DFT results

We ran revTPSS on YScInN3 [P2/m] and found that its calculated band gap is 1.1 eV.

When MgZnS2 [Pmc21] is calculated with PBE0@PBE, the calculated band gap is 4.5 eV.

When the (0001) surface plane of alpha-quartz GeO₂ [P3₁21] (t_film = 5.7 Å) is calculated with PBEsol, the mean distance to the nearest neighbour is 1.700 Å, the distance between the film's outermost nuclei is 4.831 Å and the shortest distance between two atoms is 1.631 Å.

When a neutral vacant Al site in fluorite-type Al₂Cu [Fm-3m] (48-atom simulation cell) is calculated with PBE (remark: doubtful), the density of states within about 0.4 eV of the Fermi level is 0.344 states/eV per atom.

We ran PBEsol on the (010) surface plane of Ga₂AlSb₃ [Imm2] (t_film = 13.0 Å) and found that its mean distance to the nearest neighbour is 2.641 Å, its distance between the film's outermost nuclei is 11.42 Å and its shortest distance between two atoms is 2.625 Å.

When PbSc₂SnO₆ [R3] is calculated with r2SCAN, the formation energy is -2.7 eV per atom.

When the (001) surface plane of TiO₂ [Pnma] (t_film = 4.5 Å) is calculated with PBE, the ionization potential is 6.3 eV. Measurements on TiO2 (P42/mnm) find an ionisation energy of 7.57 eV (single crystal, (001) face, UPS work function plus XPS valence-band edge).

We ran LDA on CuSnO2 [P4mm] and found that its formation energy is -1.0 eV per atom.

When a neutral O interstitial in Rb2SbCl6 [Fm-3m] (36-atom cell) is calculated with r2SCAN, the largest shift of a host atom is 0.827 Å.

When the (111) surface of NaTl-type LiZn [Fd-3m] (14.2 Å film) is calculated with PBE, the surface energy is 0.7 J/m².

When the (100) surface plane of Ta₃WN₄ [Imm2] (t_film = 5.8 Å) is calculated with PBEsol, the density of states within about 0.2 eV of the Fermi level is 0.530 states/eV per atom.

We ran optB88-vdW on the (11-20) surface of FePd [R-3m] (9.3 Å film) and found that its net magnetic moment is 1.6 μB per atom.

We ran WC on the (110) surface of rock-salt TiN [Fm-3m] (9.0 Å film) (remark: doubtful: it includes the strain energy of another functional's geometry) and found that its surface energy is 3.0 J/m².

We ran MACE-MPA-0 (machine-learned potential) on a neutral O vacancy (next to 1 Ir and 2 Rh) in RhIrO4 [Cmmm] (24-atom cell, from the pure elements) and found that its formation energy is 3.4 eV.

When the (11-20) surface plane of 2H-LiNbS₂ [P6₃/mmc] (t_film = 8.3 Å) is calculated with PBEsol, the electron affinity is 4.1 eV.

When a neutral vacant Mn site in pyrochlore Y₂Mn₂O₇ (44-atom simulation cell) is calculated with PBEsol, the calculated widest gap near the Fermi level is 0.643 eV and the calculated gap between filled and empty levels is 0.000 eV.